Computed values

Crystal & Symmetry & Case & Theory & Remark & Highest Γ-point phonon frequency [cm-1] & measured \\
\hline
GaAlAg2Se2Te2 & C2, #5 & - & DFT-r2SCAN & without LO-TO splitting & 339 & - \\
stannite-type InMn2CuSe4 & - & -2.25% biaxial (001) strain at constant perpendicular cell length & DFT-HSE06 & without LO-TO splitting & 241 & - \\
Al4CuCo3 & P4/mmm, #123 & - & SevenNet-0 (machine-learned potential) & without LO-TO splitting & 342 & - \\
AlCoMn2 & F-43m, #216 & -3% isotropic strain within the (110) plane & DFT-PBEsol & doubtful; without LO-TO splitting & 428 & - \\
NiTi & P21/m & +3.6% shear strain between [100] and [010] & PET-OMat-S (machine-learned potential) & without LO-TO splitting & 245 & - \\
AgZnAsS4 & I-4 & - & SevenNet-l3i5 (machine-learned potential) & without LO-TO splitting & 363 & - \\
Ag2Rh & I4/mmm, #139 & - & DFT-PBEsol & without LO-TO splitting & 192 & - \\
NiFeZrSi2 & I-4m2, #119 & - & optPBE-vdW & without LO-TO splitting & 485 & - \\
Al4P2AsSb & R3m, #160 & -1.5% isotropic strain within the (0001) plane & DFT-PBEsol & without LO-TO splitting & 432 & - \\
Si7C & I-42m, #121 & under 7.5 GPa & DFT-r2SCAN & without LO-TO splitting & 751 & - \\
Ga2IrSc & Cmcm, #63 & under 1.5 GPa & DFT-PBEsol & without LO-TO splitting & 240 & - \\
Hf2AlN & Immm & - & SevenNet-l3i5 (machine-learned potential) & without LO-TO splitting & 565 & - \\
WGeSi & F222, #22 & - & DFT-PBEsol & without LO-TO splitting & 346 & - \\
AlInAsSb & Pmm2, #25 & -1.2% axial strain in the [010] direction & MACE-MPA-0 (machine-learned potential) & without LO-TO splitting & 310 & - \\
GdTeCl & P4/nmm, #129 & - & DFT-r2SCAN & without LO-TO splitting & 264 & - \\
Al4In2P3As3 & P3m1, #156 & at the lattice parameters of Ga2Al4P3As3 & DFT-r2SCAN & without LO-TO splitting & 498 & - \\
TlCdRbCl6 & P312, #149 & at the lattice parameters of CsCdTlCl6 & DFT-r2SCAN & without LO-TO splitting & 239 & - \\
Sn2TiTe6 & C2/m & - & vdW-DF2 & without LO-TO splitting & 185 & - \\
AgRbSe & P6_3/mmc, #194 & - & DFT-r2SCAN & without LO-TO splitting & 144 & - \\
InAl2BN4 & P-42m & +3.6% uniaxial strain along [001] & DFT-r2SCAN & without LO-TO splitting & 757 & - \\
GaAu & Pnma, #62 & - & MACE-MPA-0 (machine-learned potential) & without LO-TO splitting & 161 & - \\
GaIn2P3 & Cmc2_1, #36 & - & DFT-r2SCAN & without LO-TO splitting & 363 & - \\
CrNbWN3 & P3m1 & - & PET-OMat-S (machine-learned potential) & not the ground state; without LO-TO splitting & 627 & - \\
Zn5HgCdS7 & R3m, #160 & - & DFT-PBEsol & without LO-TO splitting & 342 & - \\
ZnHg3CdTe5 & Imm2, #44 & under 2 GPa & PET-MAD-S 1.6 (machine-learned potential) & without LO-TO splitting & 182 & - \\
cubic BaFeO3 & Pm-3m & +2.4% biaxial strain in the (111) plane, other dimensions held & DFT-r2SCAN & without LO-TO splitting & 425 & - \\
elemental silicon & Ia-3, #206 & - & DFT-PBEsol & doubtful: differences from other cells or methods may come from unequal k-meshes, smearings or other settings; without LO-TO splitting & 458 & Si (diamond cubic, Fd-3m): highest zone-centre phonon = 520 cm⁻¹ (single crystal, micro-Raman) \\
Zn2SrCs2Se3S & Cm, #8 & - & DFT-PBEsol & without LO-TO splitting & 249 & - \\
IrPt & Pmma & on the lattice of CoPt & MACE-MPA-0 (machine-learned potential) & without LO-TO splitting & 264 & - \\
CuYOSe & P4/nmm, #129 & under 5 GPa & DFT-HSE06 & without LO-TO splitting & 551 & - \\
InBPSb & R3m & - & DFT-PBEsol & without LO-TO splitting & 742 & - \\
TaCs3Se2Po2 & Fmm2, #42 & - & PET-MAD-S 1.6 (machine-learned potential) & without LO-TO splitting & 284 & - \\